Task: estimate the DFT (PBE) result for the zirconium beryllium arsenide Zr2BeAs2 (space group P-6m2, no. 187).
Answer: cell volume per atom 17.3 Å3/atom

Q: What does DFT (PBE) give for intermetallic LuPt (space group Cmcm, no. 63)?
A: The cell volume per atom is 21.2 Å3/atom.

Q: What does r²SCAN+rVV10 give for the rubidium iodide RbI5 (space group Cc, no. 9) (treated as non-magnetic)?
A: The cell volume per atom is 46.3 Å3/atom.

Task: estimate the DFT (r2SCAN) result for B2 OsZr.
Answer: cell volume per atom 17.5 Å3/atom
Experimentally, it has a volume of 17.37 Å³/atom (diffraction).

Q: What does DFT (PBE) give for intermetallic BaSc2Ga2 (space group I4/mmm, no. 139)?
A: The cell volume per atom is 27.2 Å3/atom.

Task: estimate the vdW-DF3-opt2 result for BaAs4O6Te (space group P6/mmm, no. 191).
Answer: cell volume per atom 17.0 Å3/atom

Task: estimate the r²SCAN+rVV10 result for the zirconium tin sulfide ZrSnS4 (space group P-3m1, no. 164).
Answer: cell volume per atom 22.9 Å3/atom

Q: What does DFT (r2SCAN) give for the samarium cobalt germanide SmCoGe2 (space group Cmcm, no. 63)?
A: The cell volume per atom is 18.0 Å3/atom.

Q: What does DFT (r2SCAN) give for the barium rhodium germanide BaRh3Ge2 (space group Imma, no. 74)?
A: The cell volume per atom is 18.2 Å3/atom.

Q: What does DFT (r2SCAN) give for the potassium tungsten arsenide KW2As2 (space group I4/mmm, no. 139)?
A: The cell volume per atom is 22.4 Å3/atom.

Task: estimate the DFT-LDA result for the vanadium gallium germanide V4GaGe3 (space group I4/mcm, no. 140).
Answer: cell volume per atom 13.3 Å3/atom

Task: estimate the rev-vdW-DF2 result for Sn2Bi4TeSe (space group R3m).
Answer: cell volume per atom 33.2 Å3/atom

Q: What does DFT (r2SCAN) give for TiNb4Sn2Si (space group I4/mcm)?
A: The cell volume per atom is 17.9 Å3/atom.

Task: estimate the DFT (r2SCAN) result for Rh2Ir2Be3 (space group I4/mmm).
Answer: cell volume per atom 11.1 Å3/atom

Task: estimate the DFT (r2SCAN) result for the palladium thallium boride Pd6Tl2B (space group I4/mmm, no. 139) (treated as non-magnetic).
Answer: cell volume per atom 15.8 Å3/atom

Task: estimate the DFT (r2SCAN) result for ZrK2TeO6 (space group Fm-3m, no. 225).
Answer: cell volume per atom 12.9 Å3/atom

Task: estimate the DFT (r2SCAN) result for Hg3S2F2 (space group I213).
Answer: cell volume per atom 19.6 Å3/atom
Measurements on it find a volume of 19.26 Å³/atom (diffraction).

Q: What does DFT (r2SCAN) give for ZrSi2PoO8 (space group I-4m2, no. 119)?
A: The cell volume per atom is 11.7 Å3/atom.

Task: estimate the DFT (r2SCAN) result for the strontium palladium arsenide Sr3Pd2As3 (space group Cmcm, no. 63).
Answer: cell volume per atom 24.6 Å3/atom

Task: estimate the DFT (r2SCAN) result for the actinium nickel germanide AcNiGe2 (space group Pmmn, no. 59).
Answer: cell volume per atom 20.8 Å3/atom

Q: What does DFT (PBE) give for intermetallic NbOs (space group Pm-3m, no. 221)?
A: The cell volume per atom is 16.2 Å3/atom.

Task: estimate the r²SCAN+rVV10 result for Li3YI6 (lithium yttrium iodide) (space group C2/m, no. 12).
Answer: cell volume per atom 33.1 Å3/atom

Q: What does r²SCAN+rVV10 give for the lithium palladium chloride Li2PdCl6 (space group C2, no. 5)?
A: The cell volume per atom is 21.1 Å3/atom.

Q: What does r²SCAN+rVV10 give for ThGeS (space group I4/mmm, no. 139)?
A: The cell volume per atom is 22.3 Å3/atom.
Measurements on ThGeS (I4/mmm) find a volume of 22.18 Å³/atom (diffraction).